Simulation summary

According to DFT-PBEsol, In2GaPAs2 (Immm) (at 4 GPa) has an average volume per atom of 19.7 Å³ per atom.
At the DFT (LDA) level, Fe7Ni (C2/m) (-2% biaxial strain in the (001) plane) shows an average volume per atom of 10.1 Å³ per atom.
According to EAM (force field), intermetallic PdCo2Pt3Ni2 (P4mm, #99) has a lowest q = 0 optical phonon frequency ν_opt (minus sign if imaginary) of 51.10 1/cm.
At the PET-MAD-S 1.6 (machine-learned potential) level, Hf2Ta3C5 (hafnium tantalum carbide) (C2/m, #12) (-1% uniaxial strain along [010]) shows a strain energy E_s of 2.240 meV atom⁻¹ and a uniaxial stress (tension positive) of -6.060 GPa.
At the DFT (LDA) level, Mg2Zn4SSe5 (P3m1, #156) (+1.6% biaxial strain in the (0001) plane) shows an average volume per atom of 23.4 Å³ per atom.
According to MACE-MPA-0 (machine-learned potential), Ag2TaNbO6 (silver tantalum niobium oxide) (R3, #146) has a VRH shear modulus G of 12.49 GPa, an E_VRH of 35.60 GPa, an elastic stiffness constant C11 of 163.3 GPa, an elastic stiffness constant C12 of 100.8 GPa, an elastic stiffness constant C13 of 49.79 GPa and an elastic stiffness constant C33 of 76.19 GPa.
At the DFT-PBEsol level, HfNb2CN2 (P3m1, #156) shows an E_f of -1.24 eV atom⁻¹.
At the MACE-MPA-0 (machine-learned potential) level, indium monosulfide (Pnnm, #58) (remark: doubtful: it relaxed to a cell whose proportions differ from the given one's by over 8%) shows a VRH shear modulus G of 16.12 GPa, an E_VRH of 40.97 GPa, a ν_H of 0.271, a polycrystalline longitudinal elastic wave velocity v_l of 3.237 km/s, an aggregate shear-wave velocity V_S of 1.815 km/s and an elastic Debye temperature θ_D of 205.9 K.
At the GFN1-xTB (tight binding) level, Ge2Si3 (C2/m, #12) (-2% biaxial strain in the (001) plane) shows a strain energy E_s of 8.318 meV atom⁻¹ and a mean in-plane stress (negative in compression) of -2.954 GPa.
At the PBE+D3(BJ) level, 2H β-gallium selenide shows an a-axis lattice constant of 3.768 Å, a cell parameter along the c axis of 15.96 Å, a density of 5.034 g cm⁻³ and a ⟨d_NN⟩ of 2.459 Å. In the lab, it shows a = 3.755, c = 15.94 Å (hexagonal) and a density of 5.03 g/cm³ (hexagonal).
According to DFT-PBE, B20 RuGe (+1% biaxial strain in the (111) plane) has a strain energy E_s of 2.828 meV atom⁻¹ and a mean in-plane stress (negative in compression) of 3.456 GPa.
At the GFN1-xTB (tight binding) level, 2H-WS2 (P63/mmc) (remark: doubtful: it relaxed to a cell whose proportions differ from the given one's by over 8%) shows an incompressibility of 63 GPa. As measured, WS2 (P63/mmc) has a bulk modulus of 61 GPa.
According to PBE+D3, intermetallic LiMg2Tl (Fm-3m, #225) has an electronic density of states near the Fermi level (within about 0.2 eV) of 0.292 states/eV per atom and a mean carrier speed at the Fermi energy of 7.286 10⁵ m/s.
According to PBE+D3(BJ), Si3C (R3m, #160) (-3% uniaxial strain along [0001]) (remark: doubtful) has a strain energy E_s of 6.888 meV atom⁻¹.
At the non-SCC DFTB (tight binding) level, wurtzite boron nitride shows a calculated E_g^dir of 8.848 eV. Measurements on BN (hexagonal (layered), P63/mmc) find a smallest direct gap of 6.42 eV (film, 300 K, photocurrent excitation spectroscopy).
According to DFT-PBEsol, LiZnF3 (lithium zinc fluoride) (Cmcm, #63) has a calculated VBM–CBM gap of 4.22 eV.
According to PBEsol+D3, GaAlSb2 (gallium aluminum antimonide) (P3m1, #156) has a VRH shear modulus G of 29.95 GPa, an E_VRH of 76.10 GPa, an elastic stiffness constant C11 of 98.94 GPa, an elastic stiffness constant C12 of 37.16 GPa and an elastic stiffness constant C13 of 26.42 GPa.
According to DFT-PBEsol, YScInN3 (yttrium scandium indium nitride) (Imm2, #44) (+1.8% shear strain between [001] and [100]) has a ⟨d_NN⟩ of 2.272 Å, a shortest center-to-vertex distance in the N coordination polyhedron of 2.241 Å and a longest N bond length in the first coordination shell of 2.481 Å.
According to DFT-r2SCAN, K3TaNb2O9 (potassium tantalum niobium oxide) (P4/mmm, #123) has a calculated VBM–CBM gap of 1.97 eV.
At the DFT-PBEsol level, CsSb4F13 (I-4, #82) shows an incompressibility of 19 GPa.
According to DFT-PBEsol, orthorhombic lanthanum dititanate (Cmc2_1, #36) (+3.6% shear strain between [010] and [100]) has a calculated E_g^dir of 2.927 eV. Measurements on unstrained La2Ti2O7 (monoclinic perovskite, P21) find a band gap of 3.8 eV.
At the PW91 level, Ag2YAuCl6 (silver yttrium gold chloride) (Fm-3m, #225) shows an E_f of -0.79 eV atom⁻¹.
At the PET-OMat-S (machine-learned potential) level, Nd2NiO4 (neodymium nickel oxide) (I4/mmm, #139) (+1% biaxial strain in the (110) plane) shows an average volume per atom of 14.2 Å³ per atom. Experimentally, unstrained Nd2NiO4 (I4/mmm) has a volume of 12.96 Å³/atom (diffraction).
According to vdW-DF, Hg2SSe (P3m1, #156) (-1% uniaxial strain along [0001]) has an average volume per atom of 30.5 Å³ per atom.
At the PBE+D3(BJ) level, zirconium monobromide (R-3m, #166) (+2.4% biaxial strain in the (0001) plane) shows an average volume per atom of 25.5 Å³ per atom. Measurements on unstrained ZrBr (R-3m) find a volume of 24.86 Å³/atom (diffraction).
According to DFT-PBEsol, AlGaZnO4 (aluminum gallium zinc oxide) (R3m, #160) has a calculated E_g^dir of 1.885 eV.
At the DFT-r2SCAN level, zinc-blende aluminum phosphide (remark: without LO-TO splitting) shows a highest phonon wavenumber at q = 0 (without LO–TO splitting) of 439 1/cm. In the lab, it shows a zone-centre TO phonon of 13.2 THz, or 440.3 cm⁻¹.
At the DFT-PBE level, intermetallic EuCa (P4/mmm, #123) (remark: not the ground state) shows a mean carrier speed at the Fermi energy of 2.335 10⁵ m/s and a maximum local spin moment of 6.895 Bohr magnetons.
At the MACE-MPA-0 (machine-learned potential) level, RuNbN2 (ruthenium niobium nitride) (P3m1, #156) shows a lowest q = 0 optical phonon frequency ν_opt (minus sign if imaginary) of 48.78 1/cm.
At the DFT-PBEsol level, Cu2ZnGeTe4 (I-42m) shows an average volume per atom of 26.6 Å³ per atom.
According to DFT-PBE, face-centered cubic aluminum (at 3 GPa) has an electronic density of states near the Fermi level (within about 0.2 eV) of 0.376 states/eV per atom and a mean carrier speed at the Fermi energy of 14.76 10⁵ m/s.
At the PBE+D4 level, P-gold(I) bromide (-4.5% uniaxial strain along [100]) shows a strain energy E_s of 2.642 meV atom⁻¹ and a uniaxial stress (tension positive) of -0.679 GPa.